Simulation summary

Formula; Symmetry; Case; Method; Remark; Result; measured
monoclinic MoZrSe₂Te₂; Cm; -; PBEsol; -; density of states within about 0.2 eV of the Fermi energy 0.540 states/eV per atom; -
rhombohedral Ge₂BiSbSe₅; R3m; -; rev-vdW-DF2; -; density of states within about 0.2 eV of the Fermi energy 0.101 states/eV per atom; -
cubic NbN; Fm3̄m; -; LAK; -; volume per atom 11.1 Å3/atom; volume 10.57 Å³/atom (diffraction)
tetragonal VGaAg₂Te₄; I4̄; -; PET-OMat-S (machine-learned potential); -; volume per atom 31.4 Å3/atom; -
HfZrNb2O8; Pm; -; PBE; -; formation energy per atom -2.92 eV atom⁻¹; -
TiPtSe4; P2/m; -; PBE+D3(BJ); -; volume per atom 20.7 Å3/atom; -
Ta6Co16GeSi6; Fm-3m; -; PBE; -; largest on-site spin moment 0.000 μB; -
ZrGeO4; Pmma; -; TPSS; -; theoretical bandgap 2.62 eV; -
rhombohedral ordered SnS₀.₆Te₀.₄; R3̄m; on the lattice of Pb5S3Te2; PBEsol; -; "⟨dNN⟩ 3.034 Å; ⟨dNN⟩ (Sn site, 6-fold coordination) 3.060 Å"; -
rhombohedral Cr₂AlCuSe₆; R3; -; MACE-MPA-0 (machine-learned potential); -; frequency of the lowest Γ-point optical mode (negative values denote imaginary frequencies) 69.85 cm-1; -
Janus SnSSe; P3m1; -; PET-MAD-S 1.6+D3(BJ) (machine-learned potential); -; volume per atom 24.4 Å3/atom; -
cubic GaK₂BO₄; F4̄3m; at 2.5 GPa; SCAN; -; theoretical direct band gap 4.295 eV; -
rock-salt SrTe; Fm3̄m; -1.5% biaxial strain in the (001) plane; SevenNet-0 (machine-learned potential); -; "energy relative to the unstrained structure 3.828 meV/atom; average in-plane stress (σxx + σyy)/2 (tensile > 0) -1.129 GPa"; -
monoclinic NbTa₅N₃; Cm; -2% biaxial strain in the (001) plane; PET-MAD-S 1.6 (machine-learned potential); -; "energy relative to the unstrained structure 9.504 meV/atom; average in-plane stress (σxx + σyy)/2 (tensile > 0) -5.888 GPa"; -
Ca2TiMnO6; P4/mmm; -; PET-OMat-S (machine-learned potential); not the ground state; frequency of the lowest Γ-point optical mode (negative values denote imaginary frequencies) -91.68 cm-1; -
tetragonal NiRu; P4/mmm; -1.5% uniaxial strain along [100]; LDA; -; volume per atom 11.6 Å3/atom; -